First-principles data

Within GGA-PBEsol, tetragonal YGeS (space group I4/mmm) is found to have a volume per atom of 20.2 Å³/atom.
monoclinic Ru-Rh-Co-Al compound RuRh2CoAl4 (space group C2/m) was studied in GGA-PBEsol, where its volume per atom equals 12.7 Å³/atom.
Within GGA-PBEsol, monoclinic magnesium boride (Mg2B) (space group C2/m) (remark: doubtful: it relaxed to a cell whose proportions differ from the given one's by over 8%) is found to have a volume per atom of 15.7 Å³/atom.
Within r²SCAN, BiSb (space group R3m) is found to have a volume per atom of 34.3 Å³/atom.
Within GGA-PBEsol, tetragonal lanthanum ruthenium germanide (LaRuGe) (space group P4/nmm) is found to have a volume per atom of 21.4 Å³/atom.
hexagonal barium aluminum gallium oxide (BaAlGaO4) (space group P6_3) was studied in GGA-PBEsol, where its volume per atom equals 15.2 Å³/atom.
Within DFT-LDA, tetragonal silver gallium aluminum oxide (Ag2GaAlO4) (space group I-4) is found to have a volume per atom of 12.5 Å³/atom.
Within SevenNet-0 (machine-learned potential), orthorhombic BaYNO (space group Pca2_1) is found to have a volume per atom of 21.9 Å³/atom.
Within GGA-PBEsol, orthorhombic Ta-Cr-Mn compound Ta3Cr2Mn (space group Cmmm) is found to have a volume per atom of 14.2 Å³/atom.
In the lab, SiC (R3m) shows a volume of 10.33 Å³/atom (diffraction). Within MACE-MPA-0 (machine-learned potential), 4H-SiC (space group P63mc) is found to have a volume per atom of 10.6 Å³/atom.
Within DFT-LDA, monoclinic Sn2Ge3STe4 (space group Cm) is found to have a volume per atom of 26.5 Å³/atom.
orthorhombic Rb3Na6SbAs2O12 (space group I222) was studied in MACE-MPA-0 (machine-learned potential), where its volume per atom equals 17.1 Å³/atom.